{"formula": "Pt1 S4 Sn1", "sg": "P2/m, monoclinic", "xc": "PBE+D3(BJ)", "mean atomic volume [Å³/atom]": 20}
{"formula": "NiCo2Si6", "sg": "Immm", "xc": "DFT (PBEsol)", "mean atomic volume [Å³/atom]": 13}
{"formula": "2H-WSSe", "xc": "PET-OMat-S+D3(BJ) (machine-learned potential)", "mean atomic volume [Å³/atom]": 19}
{"formula": "As4 Ga3 In3 P2", "sg": "C222, orthorhombic", "xc": "DFT (PBE)", "mean atomic volume [Å³/atom]": 26}
{"formula": "C1 N1 Nb2", "sg": "Amm2, orthorhombic", "xc": "DFT (PBE)", "mean atomic volume [Å³/atom]": 11}
{"formula": "rock-salt RbF", "sg": "Fm-3m", "xc": "DFT (PBEsol)", "mean atomic volume [Å³/atom]": 22, "expt.": "volume = 22.43 Å³/atom (diffraction)"}
{"formula": "PtCuAl2", "sg": "P21", "xc": "MACE-MPA-0 (machine-learned potential)", "mean atomic volume [Å³/atom]": 14}
{"formula": "Cr3 N6 Nb2 Ta1", "sg": "P31m, trigonal", "xc": "DFT (r2SCAN)", "mean atomic volume [Å³/atom]": 12}
{"formula": "O3 Ta1 W1", "sg": "Cm, monoclinic", "xc": "DFT (PBEsol)", "mean atomic volume [Å³/atom]": 11}
{"formula": "CdZnSb3I", "sg": "Cc", "xc": "PET-MAD-S 1.6+D3(BJ) (machine-learned potential)", "mean atomic volume [Å³/atom]": 31}
{"formula": "CsSrBr3", "sg": "Cm", "xc": "PET-MAD-S 1.6 (machine-learned potential)", "remark": "doubtful", "mean atomic volume [Å³/atom]": 42}
{"formula": "As3 Br3 Mn2 P2", "sg": "P31m, trigonal", "xc": "rev-vdW-DF2", "mean atomic volume [Å³/atom]": 23}
{"formula": "Bi1 Sb1 Se1 Te2", "sg": "C2/m, monoclinic", "xc": "MACE-MPA-0+D3(BJ) (machine-learned potential)", "mean atomic volume [Å³/atom]": 31}
{"formula": "Al3 As3 Ga2 P2", "sg": "Imm2, orthorhombic", "xc": "PET-OMAD-S+D3(BJ) (machine-learned potential)", "mean atomic volume [Å³/atom]": 21}
{"formula": "RuNiSi4", "sg": "P4/mmm", "xc": "MACE-MPA-0 (machine-learned potential)", "remark": "doubtful: it relaxed to a cell whose proportions differ from the given one's by over 8%", "mean atomic volume [Å³/atom]": 14}
{"formula": "Ga1 S8 V4", "sg": "F-43m, cubic", "xc": "SevenNet-l3i5 (machine-learned potential)", "mean atomic volume [Å³/atom]": 18, "expt.": "volume = 17.34 Å³/atom (diffraction)"}